Calculated properties

With HSE06@PBE, we obtain for Al₂TeSe (space group R3m, rhombohedral) a computed band gap of 1.6 eV. Calculations on La₂BiF₂Cl (space group P4mm, tetragonal) with HSE06 yield a computed band gap of 0.6 eV. With B3LYP, we obtain for SrPbZrHfO₆ (space group Pm, monoclinic) a computed band gap of 5.0 eV. With vdW-DF-C09, we obtain for Ti₄Mo₂AlSn (space group R-3m, rhombohedral) a computed band gap of 0.0 eV. With PBE, we obtain for HfZrSi₂O₈ (space group I-4m2, tetragonal) a computed band gap of 4.8 eV. Calculations on Hf₂ZrS₆ (space group P-3m1, trigonal) with HSE06@PBE yield a computed band gap of 1.7 eV. With HSE06@PBE, we obtain for MgTe3 (space group P-421m) (-2% biaxial strain in the (001) plane) a computed band gap of 0.9 eV. With PBE0, we obtain for Be₃MgO₄ (space group I-42m, tetragonal) (-1% biaxial strain in the (100) plane) a computed band gap of 8.5 eV. Calculations on Pb3SeTe2 (space group P3m1) with HSE06 yield a computed band gap of 0.8 eV. With PBEsol, we obtain for Hf₂Ti₃Mo₃N₈ (space group Pm, monoclinic) (at 15 GPa) a computed band gap of 0.0 eV. Calculations on Y₂Ru₃Ni (space group R-3m, rhombohedral) with RPBE yield a computed band gap of 0.0 eV. Calculations on Hf₂ZrTiO₈ (space group Pmm2, orthorhombic) with r²SCAN yield a computed band gap of 2.8 eV. Calculations on CoCuSb₆ (space group Pmn2₁, orthorhombic) with LDA yield a computed band gap of 0.0 eV. With GW (G0W0 from LDA), we obtain for YScInN₃ (space group P3m1, trigonal) a computed band gap of 2.2 eV. Calculations on 2H-WSSe (space group P63mc) with rev-vdW-DF2 yield a computed band gap of 0.9 eV. Experiment gives WSSe (P3m1) an optical gap of 1.9 eV (film, 1 layer, 0 K, photoluminescence). Calculations on Cs2LiBiBr6 (space group Fm-3m) (-1% uniaxial strain along [111]) with GLLB-SC yield a computed band gap of 4.8 eV. With PBE, we obtain for GaNO4 (space group I-4) a computed band gap of 4.4 eV. With HSEsol, we obtain for SrSnS₃ (space group Pnma, orthorhombic) (+4.5% uniaxial strain along [100], other dimensions held) a computed band gap of 1.6 eV. Calculations on K₂TaSbO₆ (space group Fm-3m, cubic) with HSE06@PBE yield a computed band gap of 4.1 eV. With HSE06@PBE, we obtain for In₂GaAlO₆ (space group R3, rhombohedral) (+3% uniaxial strain along [11-20], other dimensions held) a computed band gap of 3.5 eV. Calculations on SiO₂ (space group P2₁2₁2₁, orthorhombic) with PBEsol+D3 yield a computed band gap of 6.1 eV. In experiments on SiO2 (phase not stated), the band gap is 8.8 eV. With PBE+D3(BJ), we obtain for CsSnBr2I (space group Amm2) (-1% uniaxial strain along [001]) a computed band gap of 0.3 eV. In experiments on unstrained CsSnBr2I (alloy, Pm-3m), the band gap is 1.62 eV (diffuse reflectance). Calculations on HfZr₃O₈ (space group R-3m, rhombohedral) with PBE yield a computed band gap of 3.4 eV. With vdW-DF-C09, we obtain for Ta₆PtAl (space group P-4m2, tetragonal) (on the lattice of Mo6PtAl) a computed band gap of 0.0 eV. With HSE06@PBE, we obtain for MgGa₂GeN₄ (space group Pmm2, orthorhombic) (-2% biaxial strain in the (001) plane) a computed band gap of 2.4 eV. Calculations on a nanosheet of InI with HSE06@PBE yield a computed band gap of 2.7 eV. Calculations on Ti₂NbN₃ (space group Immm, orthorhombic) (+1.5% biaxial strain in the (001) plane) with rev-vdW-DF2 yield a computed band gap of 0.0 eV. Calculations on Ta₂O₅ (space group Pmm2, orthorhombic) (-1% biaxial strain in the (001) plane) with r²SCAN yield a computed band gap of 2.5 eV. When unstrained Ta2O5 (phase not stated) is measured, the band gap is 4.0 eV (approximate). Calculations on CoNiB₂ (space group P2₁/m, monoclinic) (-2.4% uniaxial strain along [001]) with r²SCAN yield a computed band gap of 0.0 eV. With HSE06@PBE, we obtain for cotunnite SrF₂ a computed band gap of 9.1 eV. With PBE+SOC, we obtain for a sheet of GeI2 a computed band gap of 2.0 eV. With r²SCAN, we obtain for a nanosheet of InSc₃SeTe₅ a computed band gap of 0.0 eV.